Ti3TaAl2C2 (space group P-3m1), on the lattice of Hf3TaAl2C2 | r2SCAN meta-GGA | D(E) averaged from about 0.4 eV below to about 0.4 eV above EF: 0.366 states/eV per atom
CSe₂ (space group Pa3̄) | HSE06+D3 | elastic constant C44: 2.05 GPa | VRH Poisson's ratio: 0.279
Sr₂Rh₂GeSi (space group P4mm) | r2SCAN meta-GGA | spectral reflectance at 589 nm: 45.53 % | refractive index at 589 nm: 2.037 | extinction coefficient k at 589 nm: 2.395 | refractive index at 193 nm: 1.410 | extinction coefficient k at 193 nm: 1.281
MnFe₈Pt₃Pd₄ (space group P4mm) | MACE-MPA-0 (machine-learned potential) | bulk modulus B0: 176 GPa
GeSc₂Te₄ (space group I4̄m2) | MACE-MPA-0 (machine-learned potential) | formation energy: -0.8 eV atom⁻¹
Sc2O3 (space group Pbca) | DFT (PBEsol) (remark: without LO-TO splitting) | ω_max(Γ): 684 cm-1 [measured: Sc2O3 (Ia-3): highest zone-centre phonon = 669 cm⁻¹ (powder, Raman)]
CoPtPd₂ (space group Pmm2) | r2SCAN meta-GGA | bulk modulus B0: 200 GPa
W5CoRu5Pt (space group Imm2) | DFT (PBEsol) | V/N: 14 Å3/atom
Cd₂InSn (space group P2₁/m) | MACE-MPA-0 (machine-learned potential) | bulk modulus B0: 36 GPa
ZrPtS₄ (space group P2/m), under uniaxial strain of +1% in the [001] direction | r2SCAN+D3(BJ) | distance from platinum to the furthest atom in its first coordination sphere: 2.438 Å | mean ε_trans: -0.219 %
H2AlCl5 (space group P1) | rev-vdW-DF2 | V/N: 23 Å3/atom
La₂SbSe (space group Imma) | TM | D(E) averaged from about 0.4 eV below to about 0.4 eV above EF: 0.441 states/eV per atom
Mn3PtPdNi7 (space group Fmmm) | DFT (PBEsol) | net spin moment: 1.1 μ_B/atom
Zr₃Pt₂NiGe₃ (space group P3m1), using the Ti₃Pt₂NiGe₃ cell parameters | r2SCAN-L | harmonic average of the effective mass of holes over crystal directions: 0.565 m_e
ScSb₃Se₄Te₂, atomically thin sheet, in-plane uniaxial ε = +2%, ⊥ shortest lattice translation | DFT-LDA | me*: 0.18 m_e
In3AlP2Sb2 (space group Amm2), +2% uniaxial strain along [100] | PET-OMAD-S (machine-learned potential) | E_strain: 2.367 meV per atom | uniaxial stress (+ tensile, − compressive): 1.319 GPa